| Compound | Symmetry | Case | measured | Method | Remark | Result |
|---|---|---|---|---|---|---|
| KYbSiS4 | P21 | - | - | DFT (LDA) | - | spin magnetic moment μS on the ytterbium atom 0.43 μ_B |
| iridarsenite (IrAs2) | - | - | a = 6.055, b = 6.072, c = 6.159 Å (powder, on the paper's own axes) | revPBE+D3 | - | lattice parameter a 6.028 angstrom; lattice parameter b 6.064 angstrom; unit cell dimension c 6.145 angstrom; interaxial angle β 113.27 ° |
| Eu | Im-3m | - | Eu (bcc, Im-3m): bulk modulus 8.3 GPa (300 K) | r²SCAN+rVV10 | - | incompressibility 16 GPa |
| K2AgIn3Se6 | C2/c | - | - | r²SCAN+rVV10 | - | E_form -0.91 eV per atom |
| TiBe12 | I4/mmm | - | - | HSE06+D3 | - | elastic stiffness c33 367 GPa; elastic stiffness c44 158 GPa; elastic stiffness c66 141 GPa |
| α-LiBO2 | - | - | a = 5.853, b = 4.346 Å (monoclinic, infinite BO2 chains, single crystal, P2_1/c setting, single-crystal XRD, on the paper's own axes) | rVV10 | - | lattice parameter a 5.853 angstrom; lattice parameter b 4.396 angstrom; unit cell dimension c 6.400 angstrom; interaxial angle β 115.15 ° |
| alpha-K2Hg3Sn2S8 | - | - | - | PBE+D3 | - | E_form -0.56 eV per atom |
| CuCrO2 | R-3m | - | a = 2.971, c = 17.074 Å (powder, 295 K, XRD) | PBE0 | - | lattice parameter a 2.979 angstrom; unit cell dimension c 17.052 angstrom |
| calcite-type VBO3 | R-3c | - | a = 4.573, c = 14.32 Å (diffraction) | SCAN | - | lattice parameter a 4.615 angstrom; unit cell dimension c 14.500 angstrom |
| cattierite (CoS2) | - | - | ordered moment 0.9 μB (pyrite type, for Co, neutron diffraction and NMR) | BLYP | - | spin magnetic moment μS on the cobalt atom 0.95 μ_B |
| skutterudite CeRu4P12 | - | - | - | BLYP | - | spin magnetic moment μS on the cerium atom 0.32 μ_B |
| BaMgF4 | Cmc21 | - | volume 14.43 Å³/atom (10 K, diffraction) | AM05 | - | average volume per atom 14.8 A^3/atom |
| fluorite CdF2 | - | - | bulk modulus 105.4 GPa (adiabatic) | RPBE | - | incompressibility 79 GPa |
| Nd2Zr2O7 | Fd-3m | - | a = 10.683 Å (cubic pyrochlore, 300 K, powder x-ray diffraction) | hybrid DFT (HSE06) | - | lattice parameter a 10.685 angstrom |
| Tl3AsSe3 | R3m | - | C11 33.9 GPa (acoustic velocity), C33 37.2 GPa (acoustic velocity), C44 8.15 GPa (acoustic velocity) | HSEsol | from a calculation that gave no moduli | elastic stiffness c11 24.4 GPa; elastic stiffness c12 21.7 GPa; elastic stiffness c13 19.2 GPa; elastic stiffness c33 28.6 GPa; elastic stiffness c44 5.1 GPa; elastic stiffness c66 1.4 GPa |
| CdSiP2 | I-42d | - | - | r²SCAN-L | without LO-TO splitting | maximum zone-center phonon frequency (no LO-TO splitting) 470 1/cm |
| RbSc(SeO3)2 | P63mc | - | volume 16.57 Å³/atom (298 K, diffraction) | DFT (LDA) | - | average volume per atom 15.3 A^3/atom |
| CdI2-type MnI2 | - | r2SCAN+U+rVV10 relaxed structure | MnI2 (P-3m1): band gap 4.4 eV (film, 1 layer, scanning tunnelling microscopy and spectroscopy) | G0W0 from HSE06 | - | theoretical minimum vertical gap between the valence and conduction bands 4.72 eV |
| beta-KBH4 | - | - | a = 4.7, c = 6.598 Å (10 K, X-ray powder diffraction) | r²SCAN+D4 | - | lattice parameter a 4.649 angstrom; unit cell dimension c 6.518 angstrom |
| stannite-type Cu2ZnSnSe4 | - | - | volume 22.93 Å³/atom (diffraction) | DFT-PBE | - | average volume per atom 23.9 A^3/atom |
| CsBi4Te6 | C2/m | - | - | r²SCAN, corrected for spin-orbit coupling | - | E_form -0.37 eV per atom |
| wolframite InTaO4 | - | - | bulk modulus 179 GPa (powder, X-ray diffraction under pressure) | DFT (r2SCAN) | - | incompressibility 190 GPa |
| rutile MgF2 | - | - | static permittivity 5.5 | DFT (r2SCAN) | - | static k value 5.1 |
| MgGa2S4 | C2/c | - | - | PBE+D3 | - | static k value 10.2 |
| K3SmGa3B12S12I | P6322 | - | volume 21.05 Å³/atom (293 K, diffraction) | BEEF-vdW | - | average volume per atom 21.6 A^3/atom |
| IrSi3 | P63mc | - | - | r²SCAN+D4 | - | E_form 0.08 eV per atom |
| omeiite (OsAs2) | - | - | - | optB86b-vdW | - | theoretical minimum vertical gap between the valence and conduction bands 0.90 eV |
| SrTa2O6 | Pnma | - | - | r²SCAN+rVV10, corrected for spin-orbit coupling | - | E_form -3.34 eV per atom |
| tetragonal CsAuBr3 perovskite | I4/mmm | - | - | vdW-DF-cx | - | average volume per atom 33.1 A^3/atom |
| BaAl4Se7 | Pc | on the r2SCAN+rVV10 structure | - | DD-r²SCANH with spin-orbit coupling | - | theoretical bandgap 3.95 eV |
| B1 RbBr | - | - | C44 3.8 GPa (NaCl type, single crystal, 298 K) | PBE+D3 | - | elastic stiffness c33 34.8 GPa; elastic stiffness c44 3.6 GPa; elastic stiffness c66 3.6 GPa |
| CrB-type NbB | Cmcm | - | Debye temperature 566 K (0 K) | BEEF-vdW | - | longitudinal sound velocity 8.45 km s⁻¹; vT 5.20 km s⁻¹; Debye temperature (ΘD) 756 K |